PBE run on cubic LaAlO₃ [Pm-3m], uniaxial [110] strain of -3% finished: atomic volume = 10.9 Å³ per atom [expt.: unstrained LaAlO3 (Pm-3m): volume 11.11 Å³/atom (diffraction)]
r2SCAN run on Hf₂WVO₈ [Cmmm], -1% equibiaxial strain in (100) finished: atomic volume = 11.7 Å³ per atom